PBE+D3(BJ) predicts that 1T-VTe2 has a net moment of 0.25 μB/atom.

PET-MAD-S 1.6 (machine-learned potential) predicts that HfZrN2 (P4/mmm) (-0.8% (001) biaxial strain) (remark: without LO-TO splitting) has a top optical phonon of 514 cm-1.

DFT-LDA gives Hg4SSeTe2 (Pm) (P = 1.5 GPa) a volume of 28.9 Å³/atom.

When unstrained TiS3 (P21/m) is measured, the hole mass is 0.37 m_e (along a, nano-ARPES). PBE+D3(BJ) predicts that TiS3 (P2_1/m) (+1.5% (001) biaxial strain) (remark: doubtful) has a hole mass (harmonic mean over directions) of 0.700 m_e.

PBE+D3(BJ) gives InGaO3 (R-3) (+2% (0001) biaxial strain) an energy relative to the unstrained cell of 9.983 meV/atom and a mean in-plane stress, positive in tension of 6.790 GPa.

Experiment gives unstrained Ga2O3 (β, C2/m) a band gap of 4.7 eV. GGA-PBEsol predicts that Rh2O3(II)-type Ga2O3 (+1.2% (001) biaxial strain) has a calculated band gap of 2.18 eV.

PET-OMat-S+D3(BJ) (machine-learned potential) gives antifluorite Na2O (-2.4% strain applied along the [111] axis) an energy relative to the unstrained cell of 1.755 meV/atom and a uniaxial stress, positive in tension of -1.726 GPa.

GGA-PBE predicts that LiSbO2 (R-3m) has an energy of formation of -1.20 eV/atom.

GGA-PBE predicts that InSc3O6 (Pm) (P = 2 GPa) has a mean electron mass of 0.53 m_e.

In the lab, TiO2 (phase not stated) shows a band gap of 3.1 eV (298 K). GW (G₀W₀@LDA) predicts that TiO2 (P4_2/nmc) has a calculated band gap of 3.84 eV.

PET-MAD-S 1.6 (machine-learned potential) gives Sc4GaN5 (C2/m) a lowest optical phonon at the zone centre (negative if imaginary) of 108.8 cm⁻¹.

PBE+D3(BJ) predicts that InGa3SeS3 (P3m1) (-2% strain applied along the [0001] axis) (remark: without LO-TO splitting) has a top optical phonon of 336 cm-1.

rev-vdW-DF2 predicts that Pb2ZnTe3 (I-4m2) has an energy of formation of -0.20 eV/atom.

PET-OMat-S (machine-learned potential) gives InAuP2 (P-4m2) an elastic constant C44 of 19.38 GPa, a Poisson's ratio (Hill average) of 0.360, a longitudinal speed of sound in a polycrystal of 3.618 km/s, a transverse speed of sound in a polycrystal of 1.690 km/s and an elastic Debye temperature of 198.5 K.

Measurements on unstrained TiRu (B2, Pm-3m) find a band gap of 0 eV (a metal, no gap). DFT-LDA gives TiRu (Pm-3m) (on the lattice of TiCo) a calculated band gap of 0.00 eV.

PBE+D3(BJ) gives Ta2WReS8 (Pmm2) (+1% (010) biaxial strain) a lattice constant a of 3.238 Å, a lattice constant b of 11.98 Å, a lattice constant c of 5.616 Å, a density of 7.533 g/cm³, a mean distance to the nearest neighbour of 2.418 Å and a shortest distance from Ta to its first shell of neighbours of 2.444 Å.

r2SCAN meta-GGA predicts that Ru7Co (Pmmm) (remark: doubtful: it includes the strain energy of another functional's geometry) has an energy of formation of 0.15 eV/atom.

In experiments on Mg2Ge (Fm-3m), the band gap is 0.55 eV (polycrystal, thermal gap, extrapolated to 0 K). HSE06@PBE predicts that antifluorite Mg2Ge (Fm-3m) has a calculated band gap of 0.53 eV.

GGA-PBEsol gives Sc3AlN4 (C2/m) a volume of 10.5 Å³/atom.

rev-vdW-DF2 predicts that Zn3GeO4 (R3m) has a volume of 12.5 Å³/atom.

PET-OMat-S (machine-learned potential) gives BaSrBi (Imm2) (-2.4% (100) biaxial strain) a volume of 42.1 Å³/atom.

LDA (VWN) gives AuCuSn2 (P-3m1) (under uniaxial strain of +3% in the [0001] direction, other dimensions fixed) a density of states within about 0.2 eV of the Fermi level of 0.339 states/eV per atom and a mean Fermi velocity of 10.98 10⁵ m/s.

MACE-MPA-0+D3(BJ) (machine-learned potential) gives Sb2Se3 (Pnma) (+1.5% strain applied along the [010] axis) an energy relative to the unstrained cell of 0.747 meV/atom and a uniaxial stress, positive in tension of 0.572 GPa.

SCAN predicts that Ru4HgPb (P-6m2) (remark: doubtful) has a net moment of 0.70 μB/atom.